First-principles data

Al2 In1 O6 Sc1 [R3] by WC (remark: doubtful: it includes the strain energy of another functional's geometry) → E_f -2.8 eV/atom
Al1 O4 Ta1 [P21] by DFT (PBEsol) → ⟨d_NN⟩ (Al site, 7-fold coordination) 2.065 angstrom
GeSiO4 [Cmmm], +3% uniaxial strain along [100], other dimensions held by GLLB-SC → electron band mass 0.38 m_0
PbFe2ZrO6 [R3] by PET-OMat-S (machine-learned potential) → softest optical mode frequency at q = 0 (negative if unstable) 85.06 cm^-1
Ge1 O6 Pb1 Ti2 [P4/mmm] by MACE-MPA-0 (machine-learned potential) (remark: without LO-TO splitting) → maximum zone-center phonon frequency (no LO-TO splitting) 693 cm^-1
Ge1 Pd2 Pt2 Si3 [Pm], uniaxial strain ∥ [100]: -3.6% by CHGNet 0.3.0 (machine-learned potential) → ΔE vs. the undeformed cell 3.757 meV/atom, longitudinal stress in uniaxial tension (+) or compression (−) -2.675 GPa
Al1 Ga2 N3 [I-4m2] by DFT (LDA) → elastic tensor component C33 284.8 GPa, elastic tensor component C44 164.8 GPa
HfSn2S6 [C2/m], at 3 GPa by PBE+D3(BJ) → longest S–X distance (X = first-shell neighbor) 2.590 angstrom, volume strain ε_V -7.180 %
As1 Ga5 N4 [I-4m2] by GFN1-xTB (tight binding) → softest optical mode frequency at q = 0 (negative if unstable) 48.95 cm^-1
B1 Ga1 N2 [P3m1] by PET-OMat-S (machine-learned potential) → Hill-averaged shear modulus G_H 118.7 GPa, Young's modulus E in the Hill approximation 303.5 GPa, elastic tensor component C11 354.1 GPa, elastic tensor component C12 172.3 GPa, elastic tensor component C13 98.65 GPa, elastic tensor component C33 632.4 GPa
Ag1 Cu1 Sn1 [I4mm] by DFT (PBE) → volume 18 Å³/atom
Al1 Ga1 N1 P1 [R3m], at a pressure of 4 GPa by DFT (PBE) → volume strain ε_V -3.642 %
LaGaO3 [Imma] by MACE-MPA-0+D3(BJ) (machine-learned potential) → E_f -2.9 eV/atom
Cd1 Ni1 O4 [Imma] by PET-OMAD-S (machine-learned potential) (remark: without LO-TO splitting) → maximum zone-center phonon frequency (no LO-TO splitting) 846 cm^-1
As2 Hg2 Sr1 [P-3m1] by PBEsol+D3(BJ) → D(E) averaged from about 0.2 eV below to about 0.2 eV above E_F 0.074 states/eV per atom
Ca2Fe3O5 [C2/m] by PBE+U → E_f -2.1 eV/atom
Co1 Fe1 Ni1 Si6 [Imm2] by SevenNet-l3i5 (machine-learned potential) → E_f -0.5 eV/atom
Fe3Sb [Pm-3m] by SevenNet-l3i5 (machine-learned potential) → bulk modulus B_0 133 GPa
Co2 Ni1 Si6 [P-3m1] by DFT (PBEsol) → volume 13 Å³/atom
Al1 Bi2 Ga3 P2 [Amm2] by DFT (PBE) → E_f -0.1 eV/atom
Ca1 Mg2 [I4/mmm] by DFT (LDA) → E_f -0.1 eV/atom; vs observed: Ca1 Mg2 (Laves phase, P63/mmc): formation enthalpy = -40.2 kJ/mol, or -0.139 eV/atom (298 K, Sn solution calorimetry)
B1 RbI, at a pressure of 0.5 GPa by HSE06@PBE → theoretical minimum direct band gap 4.826 eV; vs observed: RbI (rocksalt, Fm-3m) at ambient pressure: band gap = 6.1 eV
TiTaSiGe [Pmm2], -1% uniaxial strain along [010] by DFT (PBEsol) → volume 15 Å³/atom
Ga1 N2 Sc1 [R-3m] by DFT (PBEsol) → unit cell dimension a 3.109 angstrom, lattice parameter c 14.77 angstrom, density 5.750 g/cm3, mean NN distance 2.163 angstrom
Al2 Pd1 Ti1 [Fm-3m], at a pressure of 4.5 GPa by DFT (r2SCAN) → D(E) averaged from about 0.2 eV below to about 0.2 eV above E_F 0.527 states/eV per atom, average electron speed at the Fermi level 4.035 10⁵ m/s, near-E_F spin polarization 56.46 %
FePtPd2Ni4 [P4mm] by PET-OMat-S (machine-learned potential) → volume 13 Å³/atom
C3 Ge2 Si4 Zr1 [R3m], at a pressure of 6 GPa by DFT (LDA) (remark: doubtful: the cells may differ in a second way, such as a distortion that only some of them made, so their differences needn't come from the stated change) → D(E) averaged from about 0.2 eV below to about 0.2 eV above E_F 0.344 states/eV per atom
SnGe4Se5 [R3m] by revPBE → electron band mass 0.27 m_0
O2 Zr1 [P42/nmc], uniaxial strain ∥ [001]: +3% by DFT (PBEsol) → softest optical mode frequency at q = 0 (negative if unstable) 91.75 cm^-1
In1 Li1 Te2 [Imma] by DFT (r2SCAN) (remark: doubtful: it includes the strain energy of another functional's geometry) → E_f -0.6 eV/atom
C1 N2 Ti2 V1 [C2/m] by DFT (LDA) → D(E) averaged from about 0.4 eV below to about 0.4 eV above E_F 0.426 states/eV per atom
Cd3 S1 Se3 Zn1 [Pm] by DFT (PBE) → volume 27 Å³/atom